DFT results

Crystal	Space group	Case	Method	Remark	Result	lab value
BiC<sub>2</sub>GaSc<sub>4</sub>	P-6m2	neutral Sc vacancy defect (v<sub>Sc</sub>) (site 1 of 2), 32-atom host supercell	WC	-	average DOS within approximately ±0.4 eV of the Fermi level 0.504 states/eV per atom	-
RaCa2As2	P-3m1	(10-11) surface, 11.2 Å film	PET-MAD-S 1.6 (machine-learned potential)	-	surface formation energy 0.50 J/m²	-
HfPdSi	P31m	neutral Si vacancy (next to 3 Hf and 6 Pd), 27-atom cell, from the pure elements	HSE06	doubtful: it includes the strain energy of another functional's geometry	E<sub>form</sub> 1.60 eV	-
Na2TiF6	P-31m	neutral Li interstitial, 27-atom cell	r2SCAN	-	largest atomic shift in the host crystal 0.433 Å	-
AgGa<sub>2</sub>S<sub>5</sub>Sb	P3m1	isolated sheet, 1-layer	LDA	doubtful: it includes the strain energy of another functional's geometry	formation energy from the elements -0.43 eV/atom	-
ordered InP<sub>0.5</sub>Sb<sub>0.5</sub>(010)	P2<sub>1</sub>/m	film 11.0 angstroms in thickness	r2SCAN+D3(BJ)	-	average DOS within approximately ±0.2 eV of the Fermi level 0.379 states/eV per atom	-
FrAuSe	Cmcm	(100) surface, 14.6 Å film	PBEsol	-	IP 4.11 eV	-
HfZrSeTe3	Cm	-	r2SCAN+D3(BJ)	-	unit cell dimension a 14.97 Å; cell parameter along the b axis 3.931 Å; c-axis length 6.793 Å	-
MnSb<sub>4</sub>Se<sub>7</sub>	C2/m	neutral Sb vacancy defect (v<sub>Sb</sub>) (6-fold site), 36-atom host supercell	r2SCAN+rVV10	not the ground state; doubtful: the moment doesn't fit the electron count, so bands are partly filled on this k-mesh	calculated width of the largest electronic gap close to E<sub>F</sub> 0.720 eV; calculated energy gap between occupied and unoccupied states 0.000 eV	-
Au<sub>6</sub>Bi<sub>2</sub>Ge(0001)	P-3m1	film 17.4 angstroms in thickness	HSE03	doubtful: it includes the strain energy of another functional's geometry	surface formation energy 0.59 J/m²	-
AsIn<sub>8</sub>P<sub>3</sub>Sb<sub>4</sub>	Pm	neutral In vacancy defect (v<sub>In</sub>) (site 3 of 8), 32-atom supercell, referenced to the pure elements	PBEsol	-	E<sub>form</sub> 2.54 eV	-
Sr2CaP4	Cc	neutral Ca interstitial, 28-atom cell	PBEsol	doubtful	calculated width of the largest electronic gap close to E<sub>F</sub> 0.720 eV	-
C<sub>2</sub>Eu(100)	I4/mmm	film 5.7 angstroms in thickness	r2SCAN	-	magnetization M 2.31 μB per atom	-
Cl<sub>2</sub>Sn	C2/m	isolated sheet, 1-layer	HSE12	doubtful: the cells may differ in a second way, such as a distortion that only some of them made, so their differences needn't come from the stated change	IP 7.08 eV	Cl2Sn (Pnma): ionisation energy = 6.6 eV (film, UPS)
CaCuSb(11-20)	P6<sub>3</sub>/mmc	film 6.6 angstroms in thickness	r2SCAN+SOC	-	calculated VBM–CBM gap 0.73 eV	-
MgPt4Ni4	I4/mmm	-	MACE-MPA-0 (machine-learned potential)	-	bulk modulus B<sub>0</sub> 186 GPa	-
SrPt5	P6/mmm	neutral Pt vacancy (6-fold site), 36-atom cell	rMS-RPBEl	-	average DOS within approximately ±0.4 eV of the Fermi level 0.704 states/eV per atom	-
Sn4TeSe3	Pm-3m	-	PBEsol	-	average volume per atom 27.4 Å3/atom	-
AgIn<sub>4</sub>Y<sub>5</sub>(101)	P4/mmm	film 10.5 angstroms in thickness	MS-PBEl	-	average DOS within approximately ±0.2 eV of the Fermi level 0.912 states/eV per atom	-
Al<sub>2</sub>Co<sub>6</sub>NbRh<sub>6</sub>Ta	Imm2	-	PBEsol	-	bulk modulus B<sub>0</sub> 252 GPa	-
Ag<sub>3</sub>AsS<sub>4</sub>(100)	I-42m	film 5.6 angstroms in thickness	LDA	doubtful: it includes the strain energy of another functional's geometry	surface formation energy 0.49 J/m²	-
Y2PdAu3Ga4	P-4m2	neutral Au vacancy (4-fold site), 30-atom cell, from the pure elements	HSE06	doubtful: it includes the strain energy of another functional's geometry	E<sub>form</sub> 0.61 eV	-
Ba2GeTe5	Cm	neutral Te vacancy (site 2 of 4), 32-atom cell, from the pure elements	optB88-vdW	doubtful: it includes the strain energy of another functional's geometry	E<sub>form</sub> 0.16 eV	-
Hf<sub>4</sub>Sb<sub>4</sub>Ta	I4/m	-	MS1	doubtful: it includes the strain energy of another functional's geometry	ΔH<sub>mix</sub> relative to Hf<sub>5</sub>Sb<sub>4</sub> (I4/m) and Ta<sub>5</sub>Sb<sub>4</sub> (I4/m) -35.84 meV per atom	-
L12 GeNi<sub>3</sub>	-	Zn substitutional on Ge (Zn<sub>Ge</sub>), site fraction 1/8	optB86b-vdW	-	average DOS within approximately ±0.4 eV of the Fermi level 0.856 states/eV per atom	-
Mn2CoNi	I-4m2	-	PBEsol	doubtful	polycrystalline longitudinal sound velocity 6.413 km/s; v<sub>t</sub> (polycrystal) 3.797 km/s; elastic-constant Debye temperature T<sub>D</sub> 568.1 K	-
EuKO<sub>3</sub>Pd	C2/m	Hf substitutional on Eu (Hf<sub>Eu</sub>), site fraction 1/6	PBEsol	-	calculated energy gap between occupied and unoccupied states 0.000 eV	-
BeCdSe2	Pna21	-	TASK	-	hole eff. mass (directional harmonic avg.) 0.475 m0	-
AgSe<sub>3</sub>Sn<sub>2</sub>Te	R-3m	neutral Sn-on-Te antisite defect (Sn<sub>Te</sub>), 28-atom host supercell	PBEsol+D3(BJ)	-	average DOS within approximately ±0.4 eV of the Fermi level 0.348 states/eV per atom	-
InRu<sub>4</sub>Sc<sub>5</sub>	P4/mmm	-	optB88-vdW	-	average DOS within approximately ±0.2 eV of the Fermi level 0.596 states/eV per atom	-
Hf<sub>2</sub>O<sub>8</sub>TiW(010)	Immm	film 10.0 angstroms in thickness	r2SCAN	-	work function Φ 5.15 eV	-
Co<sub>3</sub>GeTi<sub>2</sub>	P6<sub>3</sub>/mmc	-	PBEsol	-	average DOS within approximately ±0.4 eV of the Fermi level 1.157 states/eV per atom	-